Calculated properties

With DD-r²SCANH+SOC, we obtain for InPS3 (Cmc21) a theoretical E_g (direct) of 1.662 eV. Calculations on ordered In0.2Al0.8P (R3m) with r2SCAN yield a theoretical E_g (direct) of 2.480 eV. With DD-r²SCANH, we obtain for ordered Mg0.25Cd0.25Zn0.5Te0.25Se0.75 (Cm) a theoretical E_g (direct) of 2.627 eV. With PBEsol, we obtain for ordered Cs0.25K0.25Rb0.5MgP (I4mm) a theoretical E_g (direct) of 1.671 eV. With DSH, we obtain for Ba2H2O2ClBr (P3m1) a theoretical E_g (direct) of 7.767 eV. Calculations on InAl3P3As (Pm) with HSE06 yield a theoretical E_g (direct) of 2.361 eV. Calculations on SrCuSeF (P4/nmm) (cell parameters taken from SrCuSF) with LDA yield a theoretical E_g (direct) of 1.786 eV. In the lab, SrCuSeF (P4/nmm) shows an optical gap of 2.8 eV (at an unstated temperature, by optical transmission, on a film). Calculations on PdTl2F6 (Fm-3m) (uniaxial [110] strain of -2.25%, laterally clamped) with r2SCAN yield a theoretical E_g (direct) of 1.852 eV. Calculations on Cs5AgBr4 (I4/mmm) with GW (G₀W₀@r²SCAN) yield a theoretical E_g (direct) of 3.634 eV. With HSE06, we obtain for ScZn3InO6 (R3m) a theoretical E_g (direct) of 3.043 eV. With HSE06, we obtain for GaAl2Sb3 (C222) a theoretical E_g (direct) of 1.407 eV. With AK13, we obtain for K2NaLiSe2 (P-4m2) (on the lattice of K2NaLiS2) a theoretical E_g (direct) of 5.914 eV. With PBEsol, we obtain for Sr2Ca2As2S (I4/mmm) a theoretical E_g (direct) of 0.793 eV. Calculations on RhAsSe (P213) (biaxially strained by -0.75% in the (111) plane) with MN12-SX yield a theoretical E_g (direct) of 2.268 eV. With HSE06, we obtain for Mg2Pb3S3Se2 (R-3m) a theoretical E_g (direct) of 1.383 eV and an orientationally averaged effective hole mass (harmonic average) of 0.254 m_e. Calculations on TeSe3O8 (Ama2) (-3% uniaxial deformation along [010]) with DSH yield a theoretical E_g (direct) of 6.044 eV. With MVS, we obtain for KLiZnTe2 (P3m1) a theoretical E_g (direct) of 2.053 eV. With HSE06, we obtain for YScIn2N4 (P2/m) (biaxially strained by -1.2% in the (001) plane) a theoretical E_g (direct) of 3.248 eV. With HSE06, we obtain for monteponite (CdO) (-2.4% uniaxial deformation along [001]) a theoretical E_g (direct) of 2.279 eV, a strain energy of 3.321 meV atom⁻¹ and a stress along the uniaxial loading direction (positive for tension) of -3.496 GPa. In the lab, unstrained CdO (Fm-3m) shows a smallest direct gap of 2.2 eV. Calculations on RbLaO2 (R-3m) with WC yield a theoretical E_g (direct) of 3.380 eV. With r²SCAN+rVV10+SOC, we obtain for CdPb3S3Se (R3m) a theoretical E_g (direct) of 0.482 eV. Calculations on BSb (P42/mnm) with GW (G₀W₀@HSE06) yield a theoretical E_g (direct) of 1.411 eV. With HSE06, we obtain for HfSnO4 (Cmmm) (at 6 gigapascals) a theoretical E_g (direct) of 4.383 eV. Calculations on Cu2ZnGeTe3S (Cm) (+3.6% uniaxial strain along [010], other dimensions held) with sX-LDA yield a theoretical E_g (direct) of 0.350 eV. With HSE06, we obtain for SnSi3Ge6 (Cm) (at 8 GPa) a theoretical E_g (direct) of 1.005 eV. Calculations on ordered AgInTe0.5S1.5 (C2) (cell parameters taken from Ag2Ga2TeS3) with LDA yield a theoretical E_g (direct) of 0.524 eV. Calculations on gamma-Si3N4 (biaxially strained by +1% in the (111) plane) with mBJ yield a theoretical E_g (direct) of 4.594 eV. In the lab, unstrained Si3N4 (c (cubic), Fd-3m) shows a band gap of 4.8 eV. With HSE12s, we obtain for GeS2 (Fdd2) (-1.6% uniaxial strain along [010]) a theoretical E_g (direct) of 3.686 eV, a strain energy of 1.305 meV atom⁻¹ and a stress along the uniaxial loading direction (positive for tension) of -0.909 GPa. With HSE06, we obtain for Cd2HgZn3S6 (P3m1) (biaxially strained by +1% in the (10-10) plane) a theoretical E_g (direct) of 1.794 eV. Calculations on RbScHgBr6 (P312) with N12-SX yield a theoretical E_g (direct) of 3.090 eV. Calculations on ScO2 (C2/m) with r²SCAN0 yield a theoretical E_g (direct) of 6.516 eV. With r2SCAN, we obtain for Ga3AlN3P (R3m) (biaxially strained by -1% in the (0001) plane) a theoretical E_g (direct) of 0.393 eV.